FeSi-type PtAl, biaxial ε∥ = -0.8%, (111) plane by EAM (force field) (remark: without LO-TO splitting) -> highest-frequency Γ mode without LO–TO splitting 311 cm⁻¹
Pd2Cu2Sn (No. 107) by DFT (r2SCAN) -> D_calc 10.22 g/cm3, mean distance to the closest neighbouring atom 2.651 Å, lattice parameter a 3.248 Å, lattice constant c 14.13 Å, mean first-shell distance at the Pd site 2.804 Å
ordered Sn0.5Ge0.25Si0.25 (No. 187) by SevenNet-l3i5 (machine-learned potential) -> cell volume per atom 28.5 Å3/atom
wurtzite GaP (P63mc), +3% biaxial strain in the (11-20) plane by PET-MAD-S 1.6 (machine-learned potential) -> cell volume per atom 21.2 Å3/atom; vs experiment: unstrained GaP (F-43m): volume 20.24 Å³/atom (diffraction)
Mg2CaBN3 (P63/mmc) by hybrid DFT (HSE06) (remark: without LO-TO splitting) -> highest-frequency Γ mode without LO–TO splitting 1830 cm⁻¹
Hf2CS MAX phase by hybrid DFT (HSE06) -> theoretical Eg 0.00 eV
Y2SbTe (No. 160) by DFT (PBEsol) -> softest optical mode frequency at q = 0 (negative if unstable) 103.0 cm⁻¹, phonon-limited in-plane resistivity ρab at 300 K 37.89 μΩ·cm, phonon-limited resistivity along the c axis at 300 K 105.3 μΩ·cm, λep 0.327, mean free path le of conduction electrons at 300 K 4.957 nm
In3Ga2P3Sb2 (No. 160), uniaxial strain ε = +3% along [1-100] by hybrid DFT (HSE06) -> cell volume per atom 27.4 Å3/atom
Ba3In2As3P (No. 5), under 2 GPa by PET-OMat-S (machine-learned potential) -> softest optical mode frequency at q = 0 (negative if unstable) 41.50 cm⁻¹
VPdGeSi (No. 31), at the lattice parameters of HfPdGeSi by HISS -> magnetization M 0.75 μB per atom
LiPd2Sn (No. 225), at the lattice parameters of ZrPd2Sn by DFT (LDA) (remark: without LO-TO splitting) -> highest-frequency Γ mode without LO–TO splitting 285 cm⁻¹
InAsO4 (Cmmm) by DFT (r2SCAN) -> theoretical Eg 0.70 eV